First-principles data

LiF (Fm-3m), +1% uniaxial strain along [001] / GGA-PBE / mean atomic volume: 8.4 Å^3/atom; vs expt.: unstrained LiF (Fm-3m): volume = 8.17 Å³/atom (diffraction)
PbSnSbF (Amm2) / DFT-LDA / mean atomic volume: 25.1 Å^3/atom
monoclinic Bi$_4$O$_4$SeTe (C2/m) / MACE-MPA-0 (machine-learned potential) / arithmetic mean of the Voigt and Reuss shear moduli: 26.74 GPa / Young's modulus E in the Hill approximation: 72.66 GPa
cubic W-Mn compound WMn (Pm$\bar{3}$m) / GGA-PBEsol (remark: not the ground state) / crystal density: 15.12 g/cm³ / ⟨d$_{NN}$⟩: 2.573 Å / a: 2.971 Å / closest interatomic contact involving tungsten: 2.573 Å
zinc blende BeSe, uniaxial [111] strain of -3.6% / rSCAN / calculated E$_g$ (direct): 4.760 eV; vs expt.: unstrained BeSe (zincblende, F-43m): smallest direct gap = 5.5 eV (direct gap at zone centre)
Rh3Cu4Al5 (Cmm2) / GGA-PBE / D(E) averaged from about 0.4 eV below to about 0.4 eV above E$_F$: 0.448 states/eV per atom
monoclinic ordered InP$_{0.375}$As$_{0.625}$ (Pm), Pm site ordering, fraction of unlike pairs = 54% / GFN1-xTB (tight binding) / E − E(Pm order, 46% unlike pairs): -2.346 meV per atom
trigonal ordered In$_{0.5}$Al$_{0.5}$YN$_2$ (P3m1) / PET-OMat-S (machine-learned potential) / E$_{form}$: -1.00 eV atom⁻¹